Computed values

Crystal & Symmetry & Theory & Energy of formation [eV per atom] & experiment \\
\hline
Tb$_2$Ni$_2$Sn & Immm & r2SCAN & -0.60 & - \\
Sr$_3$Ga$_2$As$_4$ & C2/c & r2SCAN+rVV10 & -1.06 & - \\
Sr$_2$FeAl$_3$O$_8$ & P2$_1$ & r2SCAN+U & -3.07 & - \\
Li$_8$LaMg$_{48}$Sc$_7$O$_{64}$ & I4/mmm & r2SCAN & -3.02 & - \\
Ti$_4$V$_7$ReO$_{28}$ & R3 & r2SCAN & -2.65 & - \\
YMgO & Cmce & r2SCAN & -2.13 & - \\
CdSb$_2$ & P$\bar{3}$m1 & r2SCAN+rVV10 & 0.05 & - \\
Heusler ScCu2In & Fm-3m & r2SCAN & -0.36 & - \\
Ba$_6$IrPd$_2$ & Pnnm & r2SCAN & -0.37 & - \\
GaS (gallium monosulfide) & R$\bar{3}$m & HSE06+D3 & -0.76 & GaS (P63/mmc): formation enthalpy = -210 kJ/mol (298 K, thermochemical tables) \\
ScTi$_2$Sn & Cmcm & PBEsol & -0.43 & - \\
Ba$_5$Au$_2$O$_8$ & I4/mmm & r2SCAN & -2.12 & - \\
Zr$_2$ZnAl$_3$ & R$\bar{3}$m & r2SCAN & -0.58 & - \\
Zr$_2$Sn & I4/mcm & r2SCAN+rVV10 & -0.53 & - \\
Fe$_2$Pt$_5$ & C2/c & r2SCAN & -0.24 & - \\
AgCdAlTe$_3$ & C222$_1$ & r2SCAN+rVV10 & -0.43 & - \\
Cd$_2$Pb$_2$Sb$_3$ & C2/m & r2SCAN+rVV10 & -0.05 & - \\
NbMo & Pm$\bar{3}$m & r2SCAN & -0.13 & - \\
LuZr$_2$N$_3$ & P$\bar{3}$m1 & r2SCAN & -2.00 & - \\
Er$_2$Tl$_3$In$_3$ & Pmmm & r2SCAN+rVV10 & -0.39 & - \\
Mn$_2$Fe$_5$Al & I4/mmm & r2SCAN & -0.04 & - \\
Sr$_2$AlWO$_6$ & Fm$\bar{3}$m & r2SCAN & -3.00 & - \\
AcN (actinium mononitride) & P6$_3$mc & r2SCAN & -1.29 & - \\
pyrochlore samarium stannate & - & r2SCAN & -2.82 & formation enthalpy = -3059 kJ/mol (drop solution calorimetry with the oxides' enthalpies) \\
hexagonal Sb$_2$Te & - & r2SCAN+D4 & -0.06 & - \\
FeCo3Ge & R-3m & r2SCAN & -0.13 & - \\
Ca$_5$Pt$_3$ & I4/mcm & r2SCAN+rVV10 & -0.81 & - \\
Ac$_2$TlIn & Fm$\bar{3}$m & r2SCAN & -0.52 & - \\
Ag$_7$Cd$_4$InGe$_4$S$_{16}$ & P1 & r2SCAN & -0.43 & - \\
Ga3O3N & Imm2 & r2SCAN & -1.57 & - \\
IrGa$_3$ & P6$_3$/mmc & r2SCAN & -0.29 & IrGa3 (P42/mnm): formation enthalpy = -165 kJ/mol (298 K, direct synthesis calorimetry) \\
YBi$_{15}$Nb$_{16}$O$_{64}$ & P1 & r2SCAN & -2.36 & - \\